First-principles data

Within r2SCAN0, PbCsCO3F (P-6m2, hexagonal) is found to have a calculated maximum bandgap in the neighbourhood of the Fermi energy of 5.806 eV and a calculated energy separation between the highest filled and lowest empty states of 5.806 eV. Measurements on it find a band gap of 4.1 eV (experimental value quoted from Tran et al. 2014).

Cd_Li (site 2 of 2) in RhScLi2O4 (P2/m, monoclinic) (1 in 8) was studied in hybrid DFT (HSE06), where its calculated maximum bandgap in the neighbourhood of the Fermi energy equals 2.242 eV, its calculated energy separation between the highest filled and lowest empty states equals 0.000 eV, its M_tot per cell equals 1 Bohr magnetons and its max. atomic spin moment m_s equals 0.184 Bohr magnetons.